| formula | symmetry | theory | average volume per atom [Å³ per atom] | experiment |
|---|---|---|---|---|
| Y2PdAu3 | P4mm | LDA | 19 | - |
| monoclinic MgIn$_4$As$_4$Te | C2/m | r2SCAN+rVV10 | 29 | - |
| tetragonal PtGe$_3$O$_8$ | P$\bar{4}$2$_1$m | PBEsol | 10 | - |
| tetragonal ScO(NO$_3$) | I4 | r2SCAN+rVV10 | 12 | - |
| TaC | P63/mmc | r2SCAN | 12 | TaC (Fm-3m): volume = 11.04 Å³/atom (diffraction) |
| orthorhombic Sc$_2$Se$_2$S | Fddd | r2SCAN | 23 | - |
| Sr2FeO3F | P4/nmm | r2SCAN+U | 14 | volume = 14.05 Å³/atom (293 K, diffraction) |
| Nb6RhGa | Pm-3 | r2SCAN | 17 | - |
| chalcopyrite silver gallium selenide | I$\bar{4}$2d | r2SCAN+rVV10 | 24 | volume = 24.26 Å³/atom (diffraction) |
| La2InO2 | I4/mmm | r2SCAN | 24 | - |
| Ti3C2Sb | P-3m1 | r2SCAN | 13 | - |
| monoclinic ZnAl$_2$As$_2$Te | Cc | r2SCAN | 25 | - |